Simulation summary

Q: What does DFT (r2SCAN) give for monoclinic Ti2SiGe3 (Pm, monoclinic)?
A: The Debye characteristic temperature from elastic data is 501.3 K.

Task: estimate the DFT (PBEsol) result for C-site B (BC) (site 4 of 6) in trigonal Zr2Ta2AlC3 (P3m1, trigonal) (1 out of 24).
Answer: substitutional energy 0.61 eV

Q: What does DFT (r2SCAN) give for a (110) slab of tetragonal Y5InSe4 (I4/m, tetragonal) (12.9 Å thick)?
A: The calculated bandgap is 0.00 eV.

Q: What does r2SCAN+D4 give for As substituting for Te (site 1 of 3) in MgCd5Te6 (P-4m2) (1 in 12)?
A: The substitutional energy is 1.72 eV.

Q: What does DFT (PBEsol) give for Co2Pt2Cu (Imm2)?
A: The wavenumber of the lowest-lying optical phonon at the Brillouin zone centre (negative if imaginary) is 67.79 cm⁻¹.

Task: estimate the PBE0 result for KTlO2 (R-3m).
Answer: calculated widest DOS gap near the Fermi level EF 2.860 eV and calculated ε(lowest unoccupied) − ε(highest occupied) 2.860 eV

Task: estimate the DFT (PBEsol) result for Sr-site Ba (BaSr) (14-fold site) in monoclinic Sr10Si10O (C2/m, monoclinic) (1 out of 20).
Answer: substitutional energy 0.75 eV

Q: What does DFT (r2SCAN) give for Al-site Ga (GaAl) (site 3 of 3) in tetragonal RuNi4Al5 (P4/mmm, tetragonal) (1 out of 20)?
A: The substitutional energy is 0.62 eV.

Task: estimate the r2SCAN+D3(BJ)-ATM result for a neutral In vacancy defect (VIn) (site 2 of 2) in monoclinic Sc3In3Ga2N8 (C2/m, monoclinic) (simulation box of 48 atoms).
Answer: total spin moment ms of the cell 2.97 μ_B and max. atomic spin moment ms 0.393 μ_B

Task: estimate the DFT (PBEsol) result for a (001) slab of monoclinic LaSe2 (lanthanum diselenide) (P2_1/c, monoclinic) (12.6 Å thick).
Answer: surface energy γ 0.80 J/m2

Task: estimate the SG4 result for Pt-site Sc (ScPt) in Cu3Au-type PtCu3 (1 out of 8).
Answer: DOS near EF (about ±0.4 eV) 0.406 states/eV per atom

Q: What does DFT (PBEsol) give for orthorhombic Ta2Nb2Pt5 (Immm, orthorhombic)?
A: The DOS near EF (about ±0.4 eV) is 0.900 states/eV per atom and the formation energy referenced to the I4/mmm phases of Ta4Pt5 and Nb4Pt5 is -1.814 meV/atom.

Q: What does PET-MAD-S 1.6 (machine-learned potential) give for Hf2ZrTiN4 (R-3m)?
A: The V/N is 11.3 Å³ per atom.

Q: What does DFT (PBEsol) give for Cu-site Li (LiCu) in tetragonal TiCuAl4 (I4/mmm, tetragonal) (1 out of 4)?
A: The substitutional energy is 0.53 eV.

Q: What does TASK give for monoclinic Cs2PbBr4 (C2/m, monoclinic) (remark: doubtful)?
A: The conduction-band effective mass is 0.82 mₑ.

Task: estimate the DFT (r2SCAN) result for a neutral Zn vacancy defect (VZn) (site 5 of 6) in triclinic ScNi2Zn10 (P-1, triclinic) (simulation box of 26 atoms).
Answer: DOS near EF (about ±0.4 eV) 0.412 states/eV per atom

Experimentally, YbMnSb2 (orthorhombic Pnma) has an ordered moment of 3.17 μB (single crystal, for Mn, single-crystal neutron diffraction).
Task: estimate the hybrid DFT (HSE06) result for tetragonal YbMnSb2 (P4/nmm, tetragonal).
Answer: max. atomic spin moment ms 4.111 μ_B

Task: estimate the hybrid DFT (HSE06) result for a neutral F vacancy defect (VF) (site 3 of 6) in a sheet of ZnBi2F12 (30-atom host supercell, chemical potentials taken from the elemental phases) (remark: doubtful: it includes the strain energy of another functional's geometry).
Answer: defect formation energy 2.06 eV

Q: What does DFT (PBEsol) give for a (11-20) slab of rhombohedral TiCuAl2 (R-3m, rhombohedral) (4.2 Å thick)?
A: The surface energy γ is 1.48 J/m2.

Q: What does BEEF-vdW give for a (11-20) slab of hexagonal Ti4GaAlN2 (P-6m2, hexagonal) (7.4 Å thick)?
A: The DOS near EF (about ±0.2 eV) is 0.651 states/eV per atom.

Task: estimate the hybrid DFT (HSE06) result for orthorhombic Ta2WMo2 (Fmm2, orthorhombic).
Answer: DOS near EF (about ±0.4 eV) 0.521 states/eV per atom

Q: What does hybrid DFT (HSE06) give for Cs-site Ba (BaCs) (site 2 of 2) in trigonal Cs3As2Cl9 (P-3m1, trigonal) (1 out of 6)?
A: The calculated widest DOS gap near the Fermi level EF is 1.875 eV, the calculated ε(lowest unoccupied) − ε(highest occupied) is 1.875 eV, the total spin moment ms of the cell is 1 μ_B and the max. atomic spin moment ms is 0.412 μ_B.

Q: What does hybrid DFT (HSE06) give for a neutral Hg vacancy defect (VHg) in orthorhombic MgHgSeTe (Pmm2, orthorhombic) (simulation box of 32 atoms) (remark: doubtful: the run may have ended in a false, metastable or unconverged electronic or spin state)?
A: The calculated widest DOS gap near the Fermi level EF is 1.196 eV and the calculated ε(lowest unoccupied) − ε(highest occupied) is 0.000 eV.

Task: estimate the DFT (PBEsol) result for In-site Al (AlIn) in monoclinic La4RhIn (C2/c, monoclinic) (1 out of 4).
Answer: DOS near EF (about ±0.4 eV) 1.062 states/eV per atom